Computed values

* AlGaMn2Sn2 (P4mm): MACE-MPA-0 (machine-learned potential) bulk modulus 66 GPa
* perovskite RbMnF3 (Pm-3m), -3% biaxial strain in the (001) plane: PBE+U net moment 0.00 μB/atom
* SSeW (Pm): r²SCAN+D3(BJ)-ATM calculated band gap 1.05 eV; vs measured: SSeW (P3m1): optical gap = 1.9 eV (film, 1 layer, 0 K, photoluminescence)
* zirconium(III) nitride (P63/mmc), (0001) biaxial strain, ε∥ = +1.6%, ε⊥ = 0: WC calculated band gap 0.00 eV; vs measured: unstrained ZrN (NaCl type, Fm-3m): band gap = 0 eV (a metal, no gap)
* CuPt-ordered GaInSb2, under biaxial strain of +0.75% in the (0001) plane: PBEsol (remark: without LO-TO splitting) top optical phonon 203 cm-1
* ScGaO3 (R32): PBE density 4.885 g/cm³, mean distance to the nearest neighbour 2.016 Å, lattice constant a 5.210 Å, lattice constant c 14.11 Å, mean distance from the Sc site to its 6 nearest neighbours 2.133 Å
* hafnium titanate (P21212), under biaxial strain of -1% in the (001) plane: PBE lattice constant a 4.685 Å, lattice constant b 5.063 Å, lattice constant c 5.737 Å, density 7.087 g/cm³, mean distance to the nearest neighbour 1.958 Å, shortest distance from O to its first shell of neighbours 1.899 Å; vs measured: unstrained HfTiO4 (Pbcn): density = 7.21 g/cm³
* PtAuAg2Zn4 (Pmmm): RPBE density of states within about 0.2 eV of the Fermi level 0.287 states/eV per atom
* Fe2Co2Pd3Ni (P2/m): WC density of states within about 0.2 eV of the Fermi level 0.912 states/eV per atom, spin polarisation near the Fermi level -68.89 %, largest spin moment on one atom 2.965 μB
* CuO2Sn, two-dimensional crystal, +2% uniaxial strain along the shortest lattice vector: PBEsol (remark: doubtful) density of states within about 0.2 eV of the Fermi level 0.235 states/eV per atom, energy relative to the unstrained cell 2.322 meV/atom, uniaxial stress, positive in tension 1.097 N/m
* BaO6Ru2Sr (Imm2), under biaxial strain of +1% in the (001) plane: AM05 density of states within about 0.2 eV of the Fermi level 0.522 states/eV per atom, spin polarisation near the Fermi level -18.44 %, largest spin moment on one atom 1.176 μB
* TaNbP2 (Pc), +0.75% biaxial strain in the (001) plane: PBEsol volume 15.7 Å³/atom
* I2O5 (P21/c), +1.5% biaxial strain in the (010) plane: PBEsol mean electron mass 0.79 m_e
* Ag2AuSn (P3m1), at 8 GPa: PBEsol volume 17.6 Å³/atom
* Br4NiSn, two-dimensional crystal, using the CoNiBr4 cell parameters: WC net moment 0.32 μB/atom
* AgGaMgPt (F-43m): PET-OMAD-S (machine-learned potential) lowest optical phonon at the zone centre (negative if imaginary) 113.9 cm⁻¹